DFT results

the RPA on formation and cohesion (on PBEsol's orbitals) predicts that C14 MoBe2 (space group P63/mmc) has a ΔEf^RPA of -0.31 eV/atom and a cohesive energy in the random-phase approximation of 4.57 eV/atom.
the RPA on formation and cohesion (on PBEsol's orbitals) gives orthorhombic YNi2Si (space group Pnma, No. 62) a ΔEf^RPA of -0.69 eV/atom.
the RPA on formation and cohesion (on PBEsol's orbitals) gives B2 ScAl a ΔEf^RPA of -0.46 eV/atom and a cohesive energy in the random-phase approximation of 3.87 eV/atom.
Measurements on Sr2TiO4 (I4/mmm) find a formation enthalpy of -3.387 eV/atom (298 K, Kubaschewski's thermochemical tables). the RPA on formation and cohesion (on PBEsol's orbitals) gives layered perovskite distrontium titanate (remark: from hcp Ti) a ΔEf^RPA of -3.28 eV/atom.
the RPA on formation and cohesion (on PBEsol's orbitals) gives LaRhIn4 (space group Pmma) (remark: from fcc In) a ΔEf^RPA of -0.52 eV/atom.
the RPA on formation and cohesion (on PBEsol's orbitals) predicts that hexagonal ScNi2Sn (space group P6_3/mmc, No. 194) (remark: from white Sn) has a ΔEf^RPA of -0.57 eV/atom.
the RPA on formation and cohesion (on PBEsol's orbitals) gives orthorhombic PdPtSi (space group Pnma, No. 62) a ΔEf^RPA of -0.72 eV/atom.
As measured, CaTl (Pm-3m) has a formation enthalpy of -163.2 kJ/mol. the RPA on formation and cohesion (on PBEsol's orbitals) predicts that B2 CaTl has a ΔEf^RPA of -0.44 eV/atom and a cohesive energy in the random-phase approximation of 2.27 eV/atom.